Simulation summary

InFe<sub>2</sub>Si (P4/mmm, No. 123), FM spin arrangement | HSE06 | magnetic moment 0.98 μ_B/atom
XA-type CoFe<sub>2</sub>Si | HSE12s (remark: doubtful: the cells may be in different spin or electronic states, so their differences needn't come from the stated change) | magnetic moment 1.69 μ_B/atom [observed: saturation moment per atom 1.248 μB (inverse Heusler Xa (Hg2CuTi type))]
europium(III) bromide (Cmcm, No. 63) | HSE06+D3(BJ) | magnetic moment 1.50 μ_B/atom
Eu2Pt (Fm-3m) | WC | magnetic moment 4.66 μ_B/atom
Co<sub>2</sub>FeMn<sub>3</sub> (P4/mmm, No. 123) | PBEsol | magnetic moment 1.83 μ_B/atom
W2CoPt (Pmmm) | LAK | magnetic moment 0.32 μ_B/atom
Mn<sub>2</sub>HfCa<sub>3</sub>O<sub>9</sub> (P-3m1, No. 164), in the Sr<sub>3</sub>HfMn<sub>2</sub>O<sub>9</sub> lattice | HSE06 | magnetic moment 0.00 μ_B/atom
VMn<sub>3</sub>Ag<sub>3</sub>S<sub>8</sub> (R-3m, No. 166) | r2SCAN | magnetic moment 0.87 μ_B/atom
Co3Pt2 (P-3m1), +1.5% biaxial strain in the (0001) plane, other dimensions held | WC | magnetic moment 1.10 μ_B/atom
MoV<sub>2</sub>Se<sub>4</sub>Te<sub>2</sub> (P-6m2, No. 187) | r2SCAN+rVV10 | magnetic moment 0.23 μ_B/atom
IrRuMoO<sub>6</sub> (P3m1, No. 156) | r2SCAN | magnetic moment 0.22 μ_B/atom
ErIrSi3 (I4mm) | r2SCAN | magnetic moment 0.52 μ_B/atom
FeRh2S4 (P-1), on the lattice of FeRh2Se4 | HSE06 | magnetic moment 0.00 μ_B/atom
vanadium monoxide (F-43m, No. 216) | revTPSS (remark: not the ground state) | magnetic moment 1.09 μ_B/atom
MnAu2Sn (Fm-3m), -1.5% uniaxial strain along [111] | MS1 | magnetic moment 1.08 μ_B/atom
Ga<sub>3</sub>AgFe<sub>2</sub> (P4/mmm, No. 123), in the Fe<sub>2</sub>AgAl<sub>3</sub> lattice | optPBE-vdW | magnetic moment 0.12 μ_B/atom
PtMn<sub>3</sub>N (P-4m2, No. 115) | PBEsol+SOC | magnetic moment 0.00 μ_B/atom
Mn<sub>4</sub>TiSc (F-43m, No. 216), noncoplanar tetrahedral spin state | WC | magnetic moment 0.00 μ_B/atom
UKCsBr<sub>6</sub> (F-43m, No. 216), ε<sub>biax</sub> = +1.5% in the (111) plane, all other strains zero | PBEsol | magnetic moment 0.22 μ_B/atom
FeYKCl<sub>6</sub> (P312, No. 149) | TPSS | magnetic moment 0.44 μ_B/atom
Co3Cu3Sn2 (Pm) | PBEsol | magnetic moment 0.07 μ_B/atom
TiMn2Ga (P4/mmm) | TM (remark: doubtful) | magnetic moment 0.74 μ_B/atom
AlPtV (P6<sub>3</sub>/mmc, No. 194), FM spin arrangement | LDA (remark: doubtful) | magnetic moment 0.00 μ_B/atom
CuNi<sub>6</sub>Fe (P4/mmm, No. 123) | r2SCAN+SOC | magnetic moment 0.84 μ_B/atom